DFT results

| crystal | space group | system | expt. | theory | remark | highest phonon wavenumber at q = 0 (without LO–TO splitting) [1/cm] |
|---|---|---|---|---|---|---|
| AgCu2Sn | F-43m | - | - | PET-OMat-S (machine-learned potential) | without LO-TO splitting | 154 |
| ZrHfPb2O6 | #123 | - | - | SevenNet-l3i5 (machine-learned potential) | without LO-TO splitting | 778 |
| ordered In0.5Al0.5N | #156 | - | - | GGA-PBEsol | without LO-TO splitting | 707 |
| ordered Ge0.25Si0.75 | #10 | - | Ge0.25Si0.75 (diamond-type random alloy, Fd-3m): highest zone-centre phonon 502 cm⁻¹ (film, 300 K, Raman scattering) | GGA-PBEsol | without LO-TO splitting | 495 |
| InTe | - | 2D sheet, -2% in-plane biaxial strain | - | PET-OMat-S (machine-learned potential) | without LO-TO splitting | 199 |
| BaZrS3 | P63/mmc | - | - | GGA-PBE | without LO-TO splitting | 360 |
| GaInPSb | Pmm2 | - | - | WC | without LO-TO splitting | 303 |
| TaPbAsO6 | #149 | - | - | MACE-MPA-0 (machine-learned potential) | without LO-TO splitting | 715 |
| ordered WSe0.5Te1.5 | #156 | +3.6% (0001) biaxial strain, out-of-plane dimension fixed | - | rVV10 | without LO-TO splitting | 245 |
| Fe3CoPt4Ag4 | Pmm2 | - | - | EAM (force field) | without LO-TO splitting | 230 |
| ordered AlAs0.5Sb0.5 | #156 | - | - | LDA | without LO-TO splitting | 366 |
| cubic perovskite MoCaO3 | - | same cell size and shape as SrMoO3 | - | PET-OMat-S (machine-learned potential) | without LO-TO splitting | 569 |
| Mn2FeAgO6 | #146 | - | - | SevenNet-l3i5 (machine-learned potential) | without LO-TO splitting | 528 |
| AlPO4 | #82 | -1.5% biaxial strain parallel to (001) | - | GGA-PBEsol | without LO-TO splitting | 1085 |
| ordered In0.5Ga0.5Sb | #156 | - | - | GGA-PBEsol | without LO-TO splitting | 204 |
| ordered Zr0.5Hf0.5O2 | #119 | - | - | GGA-PBE | without LO-TO splitting | 618 |
| RuFe | #123 | +0.5% axial strain in the [100] direction | - | GGA-PBEsol | doubtful; without LO-TO splitting | 164 |
| AuCu3-type Pb3La | - | - | - | MACE-MPA-0 (machine-learned potential) | without LO-TO splitting | 103 |
| AgCuN | P63/mmc | - | - | GGA-PBEsol | without LO-TO splitting | 513 |
| TaS2 | - | sheet | - | GGA-PBE | without LO-TO splitting | 385 |
| vacancy-ordered double perovskite SnCs2Cl6 | - | -3% biaxial strain parallel to (110) | unstrained SnCs2Cl6 (vacancy-ordered double perovskite, Fm-3m): highest zone-centre phonon 308 cm⁻¹ (powder, Raman spectroscopy) | GGA-PBE | without LO-TO splitting | 285 |
| Pb3S2Se | #139 | +2.4% biaxial strain parallel to (001) | - | GGA-PBE | without LO-TO splitting | 189 |
| B2 GaCo | - | - | - | r²SCAN | without LO-TO splitting | 245 |
| LaTaO4 | P2/c | +1% uniaxial strain along [001], other dimensions held | unstrained LaTaO4 (P21/c): highest zone-centre phonon 832 cm⁻¹ (polycrystal, 97.5% dense, infrared reflectivity fit) | PET-OMat-S (machine-learned potential) | without LO-TO splitting | 762 |
| Al2GaInSc8N12 | #2 | - | - | r²SCAN | without LO-TO splitting | 720 |
| GeSSe | - | 2D sheet, in-plane uniaxial ε = -2.4%, ⊥ shortest lattice translation | - | GGA-PBE | without LO-TO splitting | 358 |
| LuLaO2S | #156 | -0.75% biaxial strain parallel to (0001) | - | SevenNet-l3i5 (machine-learned potential) | without LO-TO splitting | 674 |
| GaInSc2O6 | #164 | -1.5% axial strain in the [0001] direction | - | GGA-PBE | without LO-TO splitting | 629 |
| WNbSi | #189 | - | - | PET-OMat-S (machine-learned potential) | without LO-TO splitting | 463 |
| ordered HgSe0.5Te0.5 | #160 | same cell size and shape as Cd2SeTe | - | SevenNet-l3i5 (machine-learned potential) | without LO-TO splitting | 155 |
| NbSrBaO4 | #107 | - | - | MACE-MPA-0 (machine-learned potential) | without LO-TO splitting | 502 |
| 2H-MoTe2 | #194 | pressure: 1 GPa | MoTe2 (P63/mmc) at ambient pressure: highest zone-centre phonon 290 cm⁻¹ (micro-Raman) | LDA | without LO-TO splitting | 294 |